Calculated properties

Q: What does r²SCAN+rVV10 give for TlSeS (C2)?
A: The mean atomic volume is 26.8 Å³ per atom.

Q: What does DFT (r2SCAN) give for trirutile-type nickel tantalate?
A: The mean atomic volume is 11.3 Å³ per atom.
Experiment gives it a volume of 11.33 Å³/atom (diffraction).

Task: estimate the DFT (PBEsol) result for C3 Cr2 Nb2 (C2/m).
Answer: mean atomic volume 10.7 Å³ per atom

Task: estimate the hybrid DFT (HSE06) result for Al1 Cd1 Sb1 Se1 (R3m).
Answer: mean atomic volume 29.1 Å³ per atom

Q: What does r²SCAN+rVV10 give for Ag2 Se3 (Fdd2)?
A: The mean atomic volume is 24.7 Å³ per atom.

Q: What does DFT (r2SCAN) give for Hf3 N1 Pt1 (Pnma)?
A: The mean atomic volume is 16.7 Å³ per atom.

Q: What does r²SCANh give for 4H-ZnS (P63mc)?
A: The mean atomic volume is 19.6 Å³ per atom.
In the lab, it shows a volume of 19.81 Å³/atom (4-layer polytype, diffraction).

Q: What does r²SCAN+rVV10 give for Bi3 Pt2 Sb1 (Pm)?
A: The mean atomic volume is 25.7 Å³ per atom.

Task: estimate the r²SCANh result for Ba1 C2 Cd1 O6 (R3̄).
Answer: mean atomic volume 13.8 Å³ per atom

Task: estimate the r²SCAN+rVV10 result for Bi3 O6 Sc1 (R3̄).
Answer: mean atomic volume 15.8 Å³ per atom

Task: estimate the DFT (r2SCAN) result for In1 Sc3 Se6 (R3).
Answer: mean atomic volume 24.7 Å³ per atom

Q: What does r²SCAN+rVV10 give for rhombohedral Sb2Se3 (R-3m)?
A: The mean atomic volume is 27.2 Å³ per atom.
Experiment gives Sb2Se3 (Pnma) a volume of 26.92 Å³/atom (diffraction).

Q: What does DFT (r2SCAN) give for Al1 Co2 Gd2 (Immm)?
A: The mean atomic volume is 19.2 Å³ per atom.
Experiment gives it a volume of 19.27 Å³/atom (diffraction).

Task: estimate the DFT (r2SCAN) result for Be1 O2 Zn1 (Pna2₁).
Answer: mean atomic volume 9.0 Å³ per atom

Q: What does DFT (r2SCAN) give for Ba9 In3 O2 (P3̄m1)?
A: The mean atomic volume is 37.3 Å³ per atom.

Task: estimate the DFT (r2SCAN) result for Tl2TiO3 (Pnma).
Answer: mean atomic volume 19.3 Å³ per atom

Task: estimate the DFT (r2SCAN) result for Al3 Co4 Fe1 (Im3̄m).
Answer: mean atomic volume 11.3 Å³ per atom

Q: What does DFT (r2SCAN) give for GaAlAsP (R3m)?
A: The mean atomic volume is 21.6 Å³ per atom.

Task: estimate the r²SCAN+D4 result for RhSbSe (P213).
Answer: mean atomic volume 19.9 Å³ per atom

Task: estimate the DFT (r2SCAN) result for As4 Ni8 Pd3 (Fm3̄m).
Answer: mean atomic volume 12.4 Å³ per atom

Task: estimate the revTPSS result for Fe1 Ge1 Mg1 (P4/nmm).
Answer: mean atomic volume 15.5 Å³ per atom

Task: estimate the DFT (r2SCAN) result for ZnSnN2 (P3m1).
Answer: mean atomic volume 12.2 Å³ per atom

Task: estimate the DFT (r2SCAN) result for Cd1 Ge1 Li2 (Fm3̄m).
Answer: mean atomic volume 16.3 Å³ per atom

Task: estimate the r²SCAN+rVV10 result for Au1 Pt8 (Immm).
Answer: mean atomic volume 15.3 Å³ per atom